α-lithium aluminate was studied in GGA-PBEsol, where its elastic Debye temperature equals 922.1 K. When LiAlO2 (phase not stated) is measured, the Debye temperature is 676 K (calorimetric, low-temperature heat capacity).
tetragonal GaN2Y [#115] was studied in PW91, where its lowest optical phonon at the zone centre (negative if imaginary) equals 159.4 cm⁻¹.
TiNiSi [F-43m] was studied in WC, where its calculated smallest direct gap equals 1.287 eV.
T2-Al2C2Mg was studied in RPBE, where its calculated smallest direct gap equals 2.971 eV.
trigonal Al2AsGaP2 [#156] (+2% equibiaxial strain in (0001)) was studied in GW (G₀W₀@PBEsol), where its calculated smallest direct gap equals 2.031 eV.
Within PBE+rVV10L, tetragonal MgO2Zn [#115] (biaxially strained by +2% in the (100) plane, cell otherwise fixed) is found to have a hole mass (harmonic mean over directions) of 0.762 m_e, an energy relative to the unstrained cell of 7.997 meV/atom and a mean in-plane stress, positive in tension of 5.323 GPa.
Al2Ge [I4/mcm] was studied in GGA-PBEsol, where its energy of formation equals 0.09 eV per atom.
Within GFN1-xTB (tight binding), 6H-SiC [P63mc] (+3% uniaxial strain along [0001]) is found to have a hole mass (harmonic mean over directions) of 0.995 m_e, an energy relative to the unstrained cell of 12.88 meV/atom and a uniaxial stress, positive in tension of 12.05 GPa. Measurements on unstrained SiC (6H, P63mc) find a hole mass of 1 m_e.
tetragonal platinum(II) sulfide (pressurized to 10 GPa) was studied in GGA-PBEsol, where its bulk modulus equals 193 GPa.
Within GGA-PBEsol, rhombohedral Ga3GeH3Si2Sr3 [#146] (remark: doubtful) is found to have a hole mass (harmonic mean over directions) of 0.416 m_e.
Within PET-MAD-S 1.6 (machine-learned potential), rhombohedral CuO2Sc (biaxially strained by +3% in the (10-10) plane, cell otherwise fixed) is found to have an energy relative to the unstrained cell of 26.53 meV/atom and a mean in-plane stress, positive in tension of 10.19 GPa.
tetragonal CTiW [#119] was studied in GGA-PBEsol, where its density equals 10.68 g/cm³, its mean distance to the nearest neighbour equals 2.041 Å, its lattice constant a equals 4.223 Å, its lattice constant c equals 8.497 Å and its mean distance from the W site to its 3 nearest neighbours equals 2.076 Å.
rock-salt SnAs [Fm-3m] (at 1.5 GPa) was studied in optB88-vdW (remark: without LO-TO splitting), where its top optical phonon equals 62 cm⁻¹.
breithauptite (NiSb) [P63/mmc] was studied in AM05, where its volume equals 16.9 Å³ per atom. As measured, it has a volume of 17.28 Å³/atom (diffraction).
rock-salt LaAs [Fm-3m] was studied in r²SCAN, where its volume equals 29.8 Å³ per atom. In experiments on it, the volume is 28.72 Å³/atom (diffraction).
β-BaCu2S2 was studied in AM05, where its volume equals 18.6 Å³ per atom. When BaCu2S2 (Pnma) is measured, the volume is 19.67 Å³/atom (diffraction).
Within GGA-PBE, wurtzite zinc sulfide [#186] is found to have a volume of 20.1 Å³ per atom. Experiment gives it a volume of 19.81 Å³/atom (diffraction).
zinc-blende boron phosphide [#216] ([111] axis strained uniaxially by -1%) was studied in PBE+D3(BJ), where its energy relative to the unstrained cell equals 1.578 meV/atom and its uniaxial stress, positive in tension equals -4.329 GPa.
Within r²SCAN, hexagonal MgSiSr [#187] is found to have a density of states within about 0.2 eV of the Fermi level of 0.276 states/eV per atom, a mean Fermi velocity of 2.803 10⁵ m/s, a shear modulus (Hill average) of 25.66 GPa, a Young's modulus (Hill average) of 63.40 GPa, an elastic constant C11 of 96.33 GPa and an elastic constant C12 of 34.03 GPa.
Within r²SCAN, wurtzite boron nitride (biaxially strained by -3.6% in the (10-10) plane, cell otherwise fixed) is found to have an energy relative to the unstrained cell of 57.20 meV/atom and a mean in-plane stress, positive in tension of -45.70 GPa.
MoPt2-type VPt2 [Immm] was studied in GGA-PBEsol, where its energy of formation equals -0.58 eV per atom. Experimentally, it has a formation enthalpy of -111.6 kJ/mol (direct synthesis calorimetry at 1473 K).
Heusler InPd2Sc [#225] was studied in LDA (VWN), where its calculated band gap equals 0.00 eV.
fluorite-type lanthanum dihydride (+3% equibiaxial strain in (001)) was studied in r²SCAN, where its resistivity times mean free path, ρλ (in the basal plane) equals 18.31 10⁻¹⁶ Ω m², its resistivity times mean free path, ρλ (along c) equals 16.49 10⁻¹⁶ Ω m², its energy relative to the unstrained cell equals 7.557 meV/atom and its mean in-plane stress, positive in tension equals 2.698 GPa.
zinc-blende gallium antimonide [#216] (pressurized to 2 GPa) was studied in GGA-PBEsol, where its lattice constant a equals 6.037 Å, its density equals 5.780 g/cm³, its mean distance to the nearest neighbour equals 2.614 Å, its shortest distance from Sb to its first shell of neighbours equals 2.614 Å, its longest distance from Sb to its first shell of neighbours equals 2.614 Å and its change in volume equals -3.448 %. As measured, GaSb (F-43m) at ambient pressure has a density of 5.61 g/cm³ (300 K). As measured, GaSb (zincblende, F-43m) at ambient pressure has a = 6.12 Å (293 K).
Within GGA-PBE, hexagonal AuIn2Sn [#187] is found to have a volume of 25.7 Å³ per atom.
Within LDA, γ-CuTi [#129] is found to have a density of states within about 0.2 eV of the Fermi level of 0.605 states/eV per atom and a mean Fermi velocity of 3.947 10⁵ m/s.
Within GGA-PBEsol, chalcopyrite silver gallium telluride is found to have a density of 6.024 g/cm³, a mean distance to the nearest neighbour of 2.663 Å, a lattice constant a of 6.270 Å, a lattice constant c of 12.14 Å and a mean distance from Ga to its 4 nearest neighbours of 2.638 Å. In the lab, it shows a density of 6.05 g/cm³ (chalcopyrite, X-ray) and a = 6.301, c = 11.96 Å (chalcopyrite, 298 K).
Within PET-OMAD-S (machine-learned potential), chalcopyrite zinc tin arsenide is found to have a shear modulus (Hill average) of 28.91 GPa, a Young's modulus (Hill average) of 74.40 GPa, an elastic constant C11 of 82.01 GPa, an elastic constant C12 of 45.38 GPa, an elastic constant C13 of 45.87 GPa and an elastic constant C33 of 85.09 GPa. Experimentally, it has a Young's modulus of 98 GPa.
Within LDA, fluorite cadmium fluoride is found to have a volume of 12.5 Å³ per atom. Measurements on it find a volume of 13.03 Å³/atom (diffraction).
Within Stillinger-Weber (force field), tetragonal CdSe2Zn [#115] is found to have a volume of 25.1 Å³ per atom.
hcp rhenium (pressurized to 4 GPa) was studied in GGA-PBE, where its calculated band gap equals 0.00 eV. Experimentally, Re (P63/mmc) at ambient pressure has a band gap of 0 eV (a metal, no gap).
zinc-blende aluminum arsenide [#216] (+2% equibiaxial strain in (111)) was studied in GGA-PBE, where its volume equals 24.3 Å³ per atom. In experiments on unstrained AlAs (F-43m), the volume is 22.67 Å³/atom (diffraction).